Simulation summary

PET-OMAD-S (machine-learned potential) gives zinc-blende gallium antimonide (uniaxial strain ∥ [111]: +1.5%) an atomic volume of 28.8 Å³/atom.
PBEsol predicts that tetragonal CoFeMn (space group I4mm, no. 107) (uniaxial strain ∥ [110]: -1%) (remark: doubtful) has a unit-cell parameter a of 2.417 Å, a length of lattice vector c of 10.45 Å, a mass per unit volume of 9.236 g/cm³, a mean nearest-neighbour distance of 2.415 Å, a shortest Co–neighbor distance in the first coordination shell of 2.414 Å and a first-shell Co bond distance (max.) of 2.463 Å.
GLLB-SC predicts that Al3B4N7 (space group Cm) (at 6 GPa) has a theoretical E_g^dir of 5.416 eV.
PBEsol gives tetragonal ZnCu₂Ni (space group P4/mmm, no. 123) (at 3 GPa) an atomic volume of 11.2 Å³/atom. As measured, ZnCu2Ni (P4/mmm) at ambient pressure has a volume of 12.01 Å³/atom (diffraction).
PBEsol gives monoclinic Al₂Ga₃InP₆ (space group Pm, no. 6) a harmonic mean of the directional hole effective masses of 0.262 mₑ.
PBE+D3(BJ)+U gives 6H-ZnS (space group P63mc) (-3% biaxial strain in the (0001) plane) a harmonic mean of the directional hole effective masses of 0.465 mₑ. As measured, unstrained ZnS (phase not stated) has a hole mass of 0.57 m_e (average weighted mass).
LDA gives cubic ZrZnK₂O₄ (space group F-43m, no. 216) a formation energy of -2.15 eV per atom.
PBEsol gives NaBrF (space group I4/mmm) a conduction-band effective mass of 0.65 mₑ.
PBE predicts that orthorhombic WNbO₄ (space group Cmmm, no. 65) (+0.8% (001) biaxial strain) has a first-shell W bond distance (max.) of 2.059 Å and an ε_zz (z normal to the (001) plane) of -0.606 %.
PBE+D3 predicts that trigonal tellurium has an atomic volume of 32.9 Å³/atom. Experimentally, it has a volume of 33.77 Å³/atom (diffraction).
PBEsol gives B2 AuZn (space group Pm-3m) (+1% biaxial strain in the (001) plane) a density of electronic states g(E) within roughly 0.2 eV on either side of the Fermi level of 0.236 states/eV per atom, an average Fermi velocity of 14.58 10⁵ m/s, an energy relative to the unstrained structure of -1.094 meV atom⁻¹ and a mean in-plane normal stress in the tension-positive convention of -0.130 GPa.
MACE-MPA-0 (machine-learned potential) gives NbSbO5 (space group Cc) (-1.6% biaxial strain in the (001) plane) an energy relative to the unstrained structure of 4.474 meV atom⁻¹ and a mean in-plane normal stress in the tension-positive convention of -3.675 GPa.
PBE predicts that PbGeO4 (space group Cmmm) has a formation energy of -1.13 eV per atom.
r2SCAN predicts that VN (space group P63/mmc) (-1% biaxial strain in the (0001) plane) has a lowest optical-branch frequency at the BZ center (negative for an imaginary mode) of 290.5 1/cm.
HSE06@PBE gives a sheet of ordered SnS₀.₅Se₀.₅ a theoretical band gap of 1.28 eV.
PBEsol predicts that rhombohedral NbAgS₃ (space group R3c, no. 161) (ε = +3.6% along [1-100], all other strain components zero) (remark: doubtful: the gap is so narrow that the bands may be inverted) has a harmonic mean of the directional hole effective masses of 0.804 mₑ.
PBEsol predicts that rhombohedral Co₃RuGeSi₃ (space group R3, no. 146) (+0.75% (0001) biaxial strain) has a unit-cell parameter a of 6.401 Å, a length of lattice vector c of 7.884 Å, a mass per unit volume of 7.742 g/cm³, a mean nearest-neighbour distance of 2.330 Å, a shortest Si–neighbor distance in the first coordination shell of 2.317 Å and a first-shell Si bond distance (max.) of 2.888 Å.
HSE06@PBE predicts that hexagonal indium monotelluride (space group P6₃/mmc, no. 194) (-1.2% (0001) biaxial strain) has a theoretical E_g^dir of 1.088 eV. Experiment gives InTe (P63/mmc) a band gap of 1.8 eV (film, 2 layers, scanning tunnelling spectroscopy).
PET-OMAD-S (machine-learned potential) predicts that cubic tungsten (space group Im-3m, no. 229) has an atomic volume of 15.7 Å³/atom. In the lab, it shows a volume of 15.85 Å³/atom (diffraction).
HSE06 gives trigonal MoWSeTe₃ (space group P3m1, no. 156) (-1.6% (0001) biaxial strain) a theoretical band gap of 1.04 eV.
PBEsol gives tetragonal NbTaAg₂O₆ (space group P4/m, no. 83) a theoretical E_g^dir of 1.079 eV.
r2SCAN gives B2 ruthenium aluminide an atomic volume of 13.3 Å³/atom. As measured, it has a volume of 13.39 Å³/atom (diffraction).
PET-OMAD-S (machine-learned potential) predicts that CsCl-type MgLa (+1% equibiaxial strain in (110), other strain components zero) (remark: without LO-TO splitting) has a highest phonon wavenumber at q = 0 (without LO–TO splitting) of 190 1/cm.
PBE+U gives orthorhombic Cd₂Gd₅Sb₆ (space group Pbam, no. 55) a largest atomic spin magnetic moment of 6.970 μB.
r2SCAN gives a sheet of TiSnS4 (+1.2% biaxial strain in its plane) an electron affinity χ of 6.43 eV.
PET-OMat-S+D3(BJ) (machine-learned potential) gives rhombohedral MoSeTe (space group R3m, no. 160) ([1-100]–[11-20] shear strain: +2.25%) a lowest optical-branch frequency at the BZ center (negative for an imaginary mode) of 137.4 1/cm.
PBE gives MoRuN2 (space group Cmc21) (-1% biaxial strain in the (001) plane) a density of electronic states g(E) within roughly 0.4 eV on either side of the Fermi level of 0.573 states/eV per atom, an energy relative to the unstrained structure of 3.239 meV atom⁻¹ and a mean in-plane normal stress in the tension-positive convention of -4.940 GPa.
r2SCAN predicts that a sheet of Ge₂S₂TeSe (remark: doubtful) has a vacuum work function of 4.85 eV.
PET-OMAD-S+D3(BJ) (machine-learned potential) predicts that rhombohedral GaTlSeTe (space group R3m, no. 160) has a formation energy of -0.19 eV per atom.
PBE predicts that trigonal PbVCSn (space group P3m1, no. 156) (at 12 GPa) has an atomic volume of 18.2 Å³/atom.
PBE predicts that monoclinic Cu₅Co₃ (space group P2/m, no. 10) has a net spin moment of 0.64 Bohr magnetons per atom.
r2SCAN predicts that trigonal ordered Hg₀.₅Zn₀.₅S (space group P3m1, no. 156) has a lowest optical-branch frequency at the BZ center (negative for an imaginary mode) of 39.97 1/cm.